Calculated properties

Q: What does r2SCAN give for PtAu3 (P-6m2)?
A: The a is 2.847 Å, the lattice constant c is 9.649 Å, the mass per unit volume is 19.28 g cm⁻³ and the nearest-neighbor distance averaged over all atoms is 2.847 Å.

Q: What does LDA+SOC give for trigonal barium disilicide (P-3m1)?
A: The mean density of states in a window of roughly ±0.2 eV centred on EF is 0.331 states/eV per atom and the average band velocity magnitude at EF is 5.782 10⁵ m/s.

Task: estimate the LDA result for NbPt3 (Pm-3m).
Answer: lowest optical phonon frequency at Γ (imaginary shown as negative) 107.9 cm⁻¹

Q: What does PBEsol give for cadmium sulfide (R3m) (remark: without LO-TO splitting)?
A: The maximum zone-center phonon frequency (no LO-TO splitting) is 295 cm⁻¹.
As measured, CdS (F-43m) has a highest zone-centre phonon of 246 cm⁻¹ (film, 4.1 nm, 100 K, in situ resonant Raman).

Task: estimate the DD-PBE0 result for c-boron arsenide.
Answer: calculated energy band gap 1.72 eV
Experiment gives it a band gap of 1.81 eV (cubic).

Q: What does r2SCAN give for Ba3Sc4O9 (R-3m)?
A: The mass per unit volume is 5.303 g cm⁻³, the nearest-neighbor distance averaged over all atoms is 2.193 Å, the a is 5.789 Å, the lattice constant c is 23.82 Å and the average distance from the Sc site to its 6 nearest neighbors is 2.130 Å.

Task: estimate the PET-OMAD-S+D3(BJ) (machine-learned potential) result for ordered In0.25Ga0.75Te0.75S0.25 (P3m1) (+1% biaxial strain in the (0001) plane) (remark: without LO-TO splitting).
Answer: maximum zone-center phonon frequency (no LO-TO splitting) 287 cm⁻¹

Task: estimate the SCAN result for Ag2SrI4 (C2/m) (remark: doubtful: it includes the strain energy of another functional's geometry).
Answer: heat of formation -1.08 eV atom⁻¹

Q: What does HSE06 give for Ba2TlTaO6 (Fm-3m)?
A: The V/N is 14.9 A^3/atom.

Task: estimate the LDA result for BaRhSiO6 (P312) (remark: doubtful).
Answer: heat of formation -2.20 eV atom⁻¹

Task: estimate the PBEsol result for Hf2Mo2C3N (Pmmm).
Answer: calculated energy band gap 0.00 eV

Q: What does rVV10 give for SmYO2Br2 (Imma) (-1% biaxial strain in the (001) plane)?
A: The V/N is 20.8 A^3/atom.